r²SCAN+rVV10 gives zinc-blende ZnS (F-43m) an E_form of -0.98 eV per atom. As measured, ZnS (F-43m) has a formation enthalpy of -206 kJ/mol (298 K, thermochemical tables).
r²SCAN+rVV10 predicts that Cs3TaTe2S2 (Pnma) (temperature: 300) has a phonon thermal conductivity κph in the direction where it is highest, from the Boltzmann equation with r2SCAN at 300 K of 0.26 W m⁻¹ K⁻¹, a direction-averaged phonon thermal conductivity of the isotopically pure crystal at 300 K from the Boltzmann transport equation with r2SCAN of 0.23 W m⁻¹ K⁻¹, a four-phonon scattering rate of heat-carrying phonons normalized to their total rate at 300 K (Boltzmann equation, r2SCAN functional) of 20.4 %, a phonon MFP at 50% of cumulative κL at 300 K from the Boltzmann transport equation with r2SCAN of 9.1 nm, an aa component of the lattice thermal conductivity tensor at 300 K (BTE with r2SCAN force constants) of 0.26 W m⁻¹ K⁻¹ and a b-axis lattice thermal conductivity at 300 K from the Boltzmann transport equation with r2SCAN of 0.19 W m⁻¹ K⁻¹.
Boltzmann equation in PET-MAD, on a structure that the potential relaxed and DFT didn't gives CuPd₃O₄ (Pnnm, #58) (temperature: 300) an average lattice thermal conductivity at 300 K from the Boltzmann transport equation with a machine-learned potential of 35.31 W m⁻¹ K⁻¹, a phonon thermal conductivity in the direction of highest conductivity at 300 K from Boltzmann transport calculations with an ML potential of 38.92 W m⁻¹ K⁻¹, a phonon thermal conductivity κph in the direction where it is lowest, from the Boltzmann equation with an ML potential at 300 K of 32.58 W m⁻¹ K⁻¹, a ratio of largest to smallest principal lattice thermal conductivity at 300 K from the phonon Boltzmann equation with a machine-learnt potential of 1.19, a directionally averaged lattice thermal conductivity κL of the isotopically pure crystal at 300 K from the phonon BTE with an ML potential of 37.53 W m⁻¹ K⁻¹ and a mean ratio of phonon linewidth to phonon frequency at 300 K from the Boltzmann equation with MLIP force constants of 0.65 %.
r²SCAN+rVV10 predicts that Ba₆O₅ (P4/mmm, #123) has a compression modulus of 60 GPa.
vdW-DF-cx predicts that PoS₂ (P-3m1, #164) has a V/N of 25.5 Å³ per atom.
r²SCAN+rVV10 predicts that GeSb2 (P-3m1) has an E_form of 0.13 eV per atom.
r²SCAN predicts that ordered KGeTa₀.₅Nb₀.₅O₅ (Pna2₁, #33) has a compression modulus of 67 GPa.
r²SCAN predicts that Zr₂CuZn (Fm-3m, #225) (remark: the magnetic order is undecided) has a net spin moment of 0.00 Bohr magnetons per atom.
r²SCAN predicts that Be₅O₄F₂ (Amm2, #38) has a ρ of 2.83 g cm⁻³, an energy relative to competing phases of 139 meV atom⁻¹ and a cohesion energy of 5.90 eV per atom.
r²SCAN gives Na₆BaSn₂O₆ (R-3, #148) a compression modulus of 45 GPa.
HSE gives MoBO₃ (P-6m2, #187) (spin-paired calculation) a V/N of 12.1 Å³ per atom.
HSE06, on the structure from r²SCAN+U gives CoSnNb₂O₈ (C2/m, #12) an ε∞ of 4.77.
r²SCAN+U predicts that Fe-langasite Ba₃Fe₃NbSi₂O₁₄ (remark: the magnetic order is undecided) has a max. atomic moment of 3.81 μB, a volume magnetization μ0M of 0.17 T and an energy change from FM to the most stable non-FM ordering of -21 meV per magnetic atom. In the lab, it shows an ordered moment of 4.04 μB (for Fe, 1.5 K, neutron powder diffraction).
r²SCAN+rVV10 gives Si₃C (P-4m2, #115) a ρ of 2.73 g cm⁻³, an energy relative to competing phases of 410 meV atom⁻¹, a cohesion energy of 5.29 eV per atom and a density of states at the Fermi level of 0.08 per eV per atom.
r²SCAN gives YOs₂Ge₂ (I4/mmm, #139) a compression modulus of 161 GPa.
GGA-PBEsol gives SnTaS2 (P63/mmc) a compression modulus of 83 GPa.
r²SCAN+rVV10 predicts that BaCaCdSb2 (Cmc21) has a V/N of 33.9 Å³ per atom.
r²SCAN gives the (13-1) surface of Sc2W4Si3C3 (C2/m) a surface formation energy of 1.71 J m⁻².
DD-r²SCANH gives MgAl2O4 spinel (Fd-3m) a DD-r²SCANH Eg(min. direct) − Eg(fundamental) of 0.01 eV.
r²SCAN predicts that CrTiNbO₆ (P-42₁m, #113) has a ρ of 4.98 g cm⁻³, an energy relative to competing phases of 6 meV atom⁻¹ and a cohesion energy of 6.43 eV per atom.
r²SCAN+rVV10 predicts that ScZr₃Te₄ (P-3m1, #164) has a calculated band gap of 0.00 eV.
anisotropic Eliashberg theory in r²SCAN gives HoScRu₂B₄ (Pmn2₁, #31) an anisotropic Eliashberg Tc (r2SCAN) of 19.5 K.
r²SCAN+U gives Zn₂MnF₆ (I4/m, #87) a max. atomic moment of 4.26 μB, a volume magnetization μ0M of 0.00 T and an energy change from FM to the most stable non-FM ordering of -12 meV per magnetic atom.
r²SCAN+rVV10 predicts that HgMoAsPSe2 (P3m1) (remark: with spin-orbit coupling) has an energy relative to competing phases of 88 meV atom⁻¹.